{"formula": "Sr2Zn3O5", "sg": "Immm, no. 71", "xc": "DFT (LDA)", "theoretical band gap [eV]": 0.7}
{"formula": "europium hydride chloride", "sg": "P4/nmm, no. 129", "xc": "B3PW91", "theoretical band gap [eV]": 2.1}
{"formula": "PbTiO3", "sg": "C2/c", "xc": "HISS", "theoretical largest energy gap near the Fermi level [eV]": 4.340, "theoretical energy gap between occupied and unoccupied states [eV]": 4.340}
{"formula": "ScTi3 (001) surface", "sg": "Pmmn, no. 59", "case": "20.9 Å slab", "xc": "HISS", "remark": "doubtful: it includes the strain energy of another functional's geometry", "γ_surf [J m⁻²]": 1.8}
{"formula": "TaWMoP3", "sg": "R3, no. 146", "case": "neutral interstitial W (W_i), 24-atom host supercell, chemical potentials taken from the elemental phases", "xc": "r2SCAN+SOC", "remark": "doubtful: it includes the strain energy of another functional's geometry", "E_form [eV]": 8.3}
{"formula": "CsNa2CuS2", "sg": "I4mm", "case": "neutral Cu vacancy, 30-atom cell, from the pure elements", "xc": "DFT-r2SCAN", "E_form [eV]": 1.3}
{"formula": "Li3CdTi4Al4Ga4", "sg": "Fmm2, no. 42", "xc": "r2SCAN+SOC", "electronic DOS in a window of about ±0.4 eV centered on the Fermi energy [states/eV per atom]": 0.372}
{"formula": "Li2AgVS3Se", "sg": "Cm, no. 8", "xc": "HSEsol", "optical transition energy (median) [eV]": 5.816}
{"formula": "Rb2LiVS4 (010) surface", "sg": "Fddd, no. 70", "case": "16.3 Å slab", "xc": "HISS", "theoretical band gap [eV]": 2.5}
{"formula": "CdBiS2Cl", "sg": "C2/m, no. 12", "case": "neutral Bi antisite on the Cd site (Bi_Cd) (next to 6 S), 30 atoms per supercell", "xc": "M05", "remark": "doubtful", "total spin magnetic moment of the cell [μ_B]": 1}
{"formula": "SrCaScAgTe4", "sg": "P2/m, no. 10", "xc": "DFT-PBEsol", "volume per atom [Å3/atom]": 29}
{"formula": "RbCoO6I", "sg": "P312, no. 149", "xc": "DFT-HSE06", "largest local magnetic moment (spin contribution) [μ_B]": 1.034}
{"formula": "ordered BaTe0.75Se0.25", "sg": "Im-3m, no. 229", "xc": "DFT-r2SCAN", "formation energy per atom [eV atom⁻¹]": -2.0}
{"formula": "ZrTa3Ga2", "sg": "Fmm2, no. 42", "case": "Hf on the Ta site (Hf_Ta) (next to 4 Ga, 8 Ta and 3 Zr), on 1 of 18 sublattice sites", "xc": "PET-OMAD-S (machine-learned potential)", "substitution energy E_sub [eV]": -0.4}
{"formula": "Cr2Fe", "sg": "Fmmm, no. 69", "xc": "DFT-PBEsol", "Hill-averaged Poisson ratio": 0.298, "longitudinal wave speed cL in a polycrystal [km/s]": 7.235, "isotropic aggregate VS [km/s]": 3.882, "Debye temperature derived from elastic moduli [K]": 580.7}
{"formula": "TiNb3Co4Cu2", "sg": "Amm2", "xc": "DFT-r2SCAN", "remark": "doubtful: the cell and its end members may not have kept one structure", "mixing energy relative to Ti2Co2Cu and Nb2Co2Cu in the P4/mbm structure [meV per atom]": 7.964}
{"formula": "Pt6CuIn", "sg": "P4/mmm", "case": "neutral Pt vacancy (next to 4 Cu and 8 Pt), 32-atom cell, from the pure elements", "xc": "DFT-HSE06", "remark": "doubtful: it includes the strain energy of another functional's geometry", "E_form [eV]": 1.9}
{"formula": "NbS", "sg": "P-3m1", "case": "Ag substituting for Nb, 1 in 18", "xc": "r2SCAN+SOC", "electronic DOS in a window of about ±0.4 eV centered on the Fermi energy [states/eV per atom]": 0.542}
{"formula": "Ir2CoZn", "case": "slab model of the (110) surface, ca. 8 Å thick, outermost cobalt exchanged for iron", "xc": "DFT-r2SCAN", "magnetic moment [μ_B/atom]": 0.7}
{"formula": "Fr4TiSe4", "sg": "I-42m", "case": "neutral Ti vacancy, 36-atom cell", "xc": "M06-SX", "total spin magnetic moment of the cell [μ_B]": 4, "largest local magnetic moment (spin contribution) [μ_B]": 0.613}
{"formula": "cubic BaFeO3", "xc": "HSE03", "remark": "doubtful", "spin polarization P close to the Fermi level [%]": 89.47}
{"formula": "Sn2Si7C", "sg": "R3m, no. 160", "xc": "PET-OMAD-S (machine-learned potential)", "Voigt–Reuss–Hill shear modulus [GPa]": 41.63, "VRH Young's modulus [GPa]": 107.2, "C11 [GPa]": 145.9, "C12 [GPa]": 52.25, "C13 [GPa]": 46.93, "C33 [GPa]": 172.0}
{"formula": "delta-YH2", "sg": "Fm-3m", "measured": "volume 12.02 Å³/atom (diffraction)", "xc": "DFT-PBEsol", "remark": "doubtful", "volume per atom [Å3/atom]": 11}
{"formula": "SrYZn2Ga2", "sg": "P-3m1, no. 164", "xc": "MACE-MPA-0 (machine-learned potential)", "C44 [GPa]": 33.41, "Hill-averaged Poisson ratio": 0.197, "longitudinal wave speed cL in a polycrystal [km/s]": 4.257, "isotropic aggregate VS [km/s]": 2.615, "Debye temperature derived from elastic moduli [K]": 303.5}
{"formula": "MoRu2Al", "sg": "P4/mmm", "case": "(110) surface, 4.2 Å film", "xc": "DFT-HSE06", "work function [eV]": 4.8}
{"formula": "CuAgSiSe3", "sg": "P1, no. 1", "xc": "DFT-PBEsol", "mixing energy relative to Cu2SiSe3 and Ag2SiSe3 in the Cm structure [meV per atom]": -0.210}
{"formula": "LaZn3N3", "sg": "P63/mmc, no. 194", "case": "neutral N vacancy (V_N) (3-fold site), 42 atoms per supercell", "xc": "DFT-PBEsol", "remark": "doubtful: the cell isn't fully relaxed", "total spin magnetic moment of the cell [μ_B]": 0.124, "largest local magnetic moment (spin contribution) [μ_B]": 0.008}
{"formula": "Pt2PdZn4", "sg": "I4/mmm", "case": "neutral Zn-on-Pt antisite, 28-atom cell, from the pure elements", "xc": "DFT-PBEsol", "E_form [eV]": 1.3}
{"formula": "ordered Ta0.375Nb0.625P", "sg": "Amm2, no. 38", "case": "neutral P vacancy (V_P) (site 3 of 6), 32-atom host supercell, chemical potentials taken from the elemental phases", "xc": "WC", "remark": "doubtful: it includes the strain energy of another functional's geometry", "E_form [eV]": 4.5}
{"formula": "TiGaF5", "sg": "C2/c, no. 15", "case": "La on the Ti site (La_Ti), on 1 of 4 sublattice sites", "xc": "WC", "total spin magnetic moment of the cell [μ_B]": 1, "largest local magnetic moment (spin contribution) [μ_B]": 0.386}
{"formula": "RbCrSe2", "sg": "R-3m", "case": "neutral Rb interstitial, 28-atom cell", "xc": "DFT-r2SCAN", "largest displacement magnitude among host-lattice atoms [Å]": 0.675}
{"formula": "zinc aluminate spinel", "sg": "Fd-3m, no. 227", "case": "Ru on the Al site (Ru_Al), on 1 of 8 sublattice sites", "xc": "DFT-PBEsol", "remark": "doubtful", "theoretical largest energy gap near the Fermi level [eV]": 1.294}